- ordered SrHgP<sub>0.5</sub>As<sub>0.5</sub> (space group P-6m2, hexagonal): HSE06 volume 27 Å³ per atom
- MnP-type PtSi: r²SCAN lattice constant a 5.618 Å, lattice constant b 3.611 Å, lattice constant c 5.943 Å, density 12.29 g/cm³, mean distance to the nearest neighbour 2.416 Å, shortest distance from Si to its first shell of neighbours 2.416 Å [measured: a = 5.595, b = 3.603, c = 5.932 Å (diffraction, on the paper's own axes), density = 12.4 g/cm³ (orthorhombic, 298 K)]
- ordered Ga<sub>0.4</sub>Al<sub>0.6</sub>P<sub>0.6</sub>Sb<sub>0.4</sub> (space group R3m, rhombohedral), on the lattice of Ga2Al3P3As2: GGA-PBEsol (remark: without LO-TO splitting) top optical phonon 465 cm⁻¹
- TaCu3 (space group Pm-3m): rev-vdW-DF2 (remark: without LO-TO splitting) top optical phonon 171 cm⁻¹
- AlB2-type NbB2 (space group P6/mmm): sX-LDA density of states within about 0.4 eV of the Fermi level 0.308 states/eV per atom
- Lu<sub>2</sub>NBi (space group P4/nmm, tetragonal): r²SCAN elastic constant C11 117.2 GPa, elastic constant C12 141.7 GPa, elastic constant C13 26.39 GPa, elastic constant C33 137.3 GPa, elastic constant C44 24.35 GPa
- NbVB<sub>2</sub> (space group Pmc2<sub>1</sub>, orthorhombic): r2SCAN+SOC energy of formation -0.8 eV per atom
- monoclinic Sc<sub>2</sub>HgSe<sub>2</sub>Te<sub>2</sub> (space group C2, No. 5): evGW0@r2SCAN calculated band gap 2.3 eV
- InGa<sub>2</sub>B<sub>2</sub>As<sub>5</sub> (space group R3m, rhombohedral): HSE06 volume 20 Å³ per atom
- Nb<sub>3</sub>SeO<sub>8</sub> (space group C2/m, monoclinic): LDA (remark: doubtful: it includes the strain energy of another functional's geometry) energy of formation -2.1 eV per atom
- RbK2H2F (space group I4/mmm), biaxially strained by +0.75% in the (001) plane: LAK energy relative to the unstrained cell 0.233 meV/atom, mean in-plane stress, positive in tension 0.403 GPa
- ordered WTiGe<sub>1.5</sub>Si<sub>2.5</sub> (space group P4mm, tetragonal): HSE06 density of states within about 0.4 eV of the Fermi level 0.267 states/eV per atom
- Sc<sub>3</sub>Tl<sub>2</sub>InSe<sub>6</sub> (space group C2/m, monoclinic): HSE06 (remark: doubtful: it includes the strain energy of another functional's geometry) energy of formation -1.4 eV per atom
- ordered Ta<sub>5</sub>Mo<sub>0.5</sub>W<sub>0.5</sub> (space group C2/m, monoclinic), +1.5% biaxial strain in the (001) plane, other dimensions held: PET-MAD-S 1.6 (machine-learned potential) (remark: without LO-TO splitting) top optical phonon 180 cm⁻¹
- Fe<sub>3</sub>Ni<sub>3</sub>Sb<sub>2</sub>As (space group P-6, hexagonal): SevenNet-0 (machine-learned potential) (remark: not the ground state) volume 15 Å³ per atom
- Al<sub>5</sub>N<sub>2</sub>As<sub>3</sub> (space group Imm2, orthorhombic): r²SCAN lattice constant a 3.625 Å, lattice constant b 18.25 Å, lattice constant c 5.090 Å, density 3.823 g/cm³, mean distance to the nearest neighbour 2.084 Å
- SiSeS (space group P2/m, monoclinic): DD-RSH-CAM calculated band gap 1.4 eV
- Al<sub>3</sub>NPAs (space group P3m1, trigonal), +1% uniaxial strain along [1-100]: r²SCAN lowest optical phonon at the zone centre (negative if imaginary) 53.93 cm⁻¹
- Si<sub>7</sub>C (space group I-42m, tetragonal), at 10 GPa: GFN1-xTB (tight binding) calculated smallest direct gap 0.466 eV
- Zr<sub>2</sub>Cu<sub>3</sub>Ga (space group R-3m, rhombohedral): HSE06 density of states within about 0.2 eV of the Fermi level 0.405 states/eV per atom, spin polarisation near the Fermi level -14.33 %, largest spin moment on one atom 0.956 μB
- Ge2AsP (space group I41md): HISS calculated band gap 0.0 eV
- Ag<sub>4</sub>CuNCl<sub>2</sub> (space group Immm, orthorhombic): r²SCAN volume 20 Å³ per atom
- MgLu<sub>2</sub>O<sub>4</sub> (space group Cmce, orthorhombic): HSE06 energy of formation -3.2 eV per atom
- InGa3P4 (space group Amm2): HSE06 calculated band gap 2.0 eV